Simulation summary

When MoN2 (P-6m2) (at 16 GPa) is calculated with LDA, the calculated band gap is 0.99 eV.

When L10 FePt is calculated with PBEsol+DMFT, the calculated band gap is 0.00 eV.

We ran r2SCAN+SOC on Sr2MgAl (P4mm) and found that its calculated band gap is 0.00 eV.

When Sn7Si (R3m) is calculated with AM05, the calculated band gap is 0.00 eV.

When CdB2PbO6 (R-3) is calculated with LDA+U, the calculated band gap is 1.27 eV.

We ran LDA on SiGe (Imm2) (-0.8% biaxial strain in the (001) plane) and found that its calculated band gap is 0.00 eV. In experiments on Si0.5Ge0.5 (alloy, amorphous), the optical gap is 1.43 eV (film, hydrogenated a-Si,Ge:H, about 50 at.% Ge, magnetron sputtered, Tauc plot).

When SrClI (Pnma) is calculated with HSE, the calculated band gap is 4.80 eV.

When ZrTi2Se6 (R-3) (biaxial ε_∥ = +1.5%, (0001) plane) is calculated with HSE12s, the calculated band gap is 0.58 eV.

We ran HSE on K2RbTlI4 (P2/m) and found that its calculated band gap is 4.28 eV.

When Ba4Te3S (Pm-3m) is calculated with GW (G0W0@HSE06), the calculated band gap is 3.08 eV.

We ran HSE on MgCdPb4S2Se4 (Cm) and found that its calculated band gap is 1.71 eV.

When GeSi4 (I-4m2) (at 0.5 GPa) is calculated with GW (G0W0@r2SCAN), the calculated band gap is 1.14 eV. In the lab, Si0.8Ge0.2 (alloy, amorphous) shows an optical gap of 1.62 eV (film, hydrogenated (a-Si1-xGex:H), glow discharge).

We ran HSE on SrLa2AlN (P4/mmm) and found that its calculated band gap is 0.00 eV.

We ran GGA-PBEsol on Fe3Ge (Fm-3m) (+1.2% uniaxial strain parallel to [111]) and found that its calculated band gap is 0.00 eV.

We ran TASK on MgTe (F-43m) (+2% uniaxial strain along [001], other dimensions held) and found that its calculated band gap is 4.36 eV. Experimentally, unstrained MgTe (F-43m) has a band gap of 3.6 eV.

We ran r²SCAN on LaYBi2O4Se2 (Amm2) and found that its calculated band gap is 1.73 eV.

We ran BLYP on Sc3PS2 (C2/m) and found that its calculated band gap is 0.00 eV.

When Cs2SnHgI6 (R-3) is calculated with vdW-DF-cx, the calculated band gap is 0.00 eV.

When PtCoO2 (R-3m) (+3% biaxial strain in the (10-10) plane) is calculated with HISS, the calculated band gap is 0.00 eV. Experiment gives unstrained PtCoO2 (delafossite 3R, R-3m) a band gap of 0 eV (metallic, no gap).

When chalcopyrite CuInS2 (biaxial ε_∥ = -3%, (001) plane) is calculated with SOGGA (remark: doubtful: the gap is so narrow that the bands may be crossed or inverted), the calculated band gap is 0.03 eV. When unstrained CuInS2 (chalcopyrite, I-42d) is measured, the band gap is 1.53 eV (300 K).

When InGaZnO4 (R3m) (biaxial ε_∥ = -1%, (10-10) plane) is calculated with HSE, the calculated band gap is 2.99 eV. Experiment gives unstrained InGaZnO4 (phase not stated) a band gap of 3.4 eV.

We ran DD-r2SCANH on SiO2 (C222_1) ([100]–[010] shear strain: +2.4%) and found that its calculated band gap is 10.57 eV. As measured, unstrained SiO2 (amorphous, fused silica) has a band gap of 9.0 eV (298 K).

When orthorhombic YInO3 (at 6 GPa) is calculated with HISS+SOC, the calculated band gap is 5.61 eV. In the lab, YInO3 (P63cm) at ambient pressure shows a band gap of 3.8 eV (powder, diffuse reflectance edge).

When Hf2ZrTiS4Se4 (C2/m) is calculated with optB88-vdW, the calculated band gap is 0.18 eV.